## DyCu3Ga2 in P6/mmm
DFT-r2SCAN results
volume: 15.6 Å³/atom

## F7Rb2Th in C2/c
DFT-r2SCAN results
volume: 16.8 Å³/atom

## Cr2O8SrZn in R-3
DFT-r2SCAN results
distance to the next valence band: 0.01 eV

## Mn3FePt12 in P4/mmm
DFT-r2SCAN results
site moments (Fe): 3.57 μB

## Ba2ZnS2F2 in P-4m2
r2SCAN shifted to the HSE06 gap results
onset of direct absorption at 1 per μm: 3.51 eV
computed onset above band gap: 0.21 eV
onset of direct absorption at 10 per μm: 4.31 eV
direct absorption at 589 nm: 0.00 per μm
efficiency of an ideal solar cell 0.5 μm thick by direct absorption: 1.4 %

## Ba6InSn2 in Immm
DFT-r2SCAN results
mean Bader charge (Ba): 0.99 e
mean Bader charge (In): -1.98 e
mean Bader charge (Sn): -1.75 e

## CFeMn2Ta in P4/mmm
DFT-r2SCAN results
magnetisation: 0.064 T
spin polarisation at Fermi level: -35 %

## CuInPt6 in P4/mmm
DFT-r2SCAN results
formation energy: -0.26 eV/atom

## Ga2LaPd in Cmmm
DFT-r2SCAN results
mean Bader basin volume (La): 22.9 Å³
mean Bader basin volume (Pd): 21.7 Å³
mean Bader basin volume (Ga): 20.4 Å³

## lanthanum tungsten nitride in Pmc2_1
DFT-HSE06 results
computed band gap: 1.14 eV
observed: LaWN3 (R3c): band gap 1.2 eV (powder)

## P15Tl in P-1
r2SCAN+rVV10 results
computed band gap: 1.39 eV

## Ga4Mg2Sr3 in C2/m
DFT-r2SCAN results
interband ε2 (3 eV): 10
interband ε2 (5 eV): 3.9